Calculated properties

[revPBE] rock-salt BiSc (remark: doubtful: it includes the strain energy of another functional's geometry): formation energy per atom = -0.62 eV per atom
[PBEsol] C14 Os2Y: formation energy per atom = -0.30 eV per atom; vs measured: formation enthalpy = -74.4 kJ/mol (powder, direct synthesis calorimetry at 1473 K)
[PBE] BaHf4O12PbSr2 (space group P4/mmm): formation energy per atom = -3.18 eV per atom
[RPBE] Ge2PbSi (space group R3m) (remark: doubtful: it includes the strain energy of another functional's geometry): formation energy per atom = 0.24 eV per atom
[rev-vdW-DF2] TaWMo (space group P3m1) (remark: doubtful: it includes the strain energy of another functional's geometry): formation energy per atom = -0.09 eV per atom
[PBEsol] NaScSTe (space group R3m): formation energy per atom = -1.52 eV per atom
[AM05] Ba2SrTi3O9 (space group Amm2) (remark: doubtful: it includes the strain energy of another functional's geometry): formation energy per atom = -3.11 eV per atom
[PBE+D2] Li4NH (space group I41/a) (remark: doubtful: it includes the strain energy of another functional's geometry): formation energy per atom = -0.60 eV per atom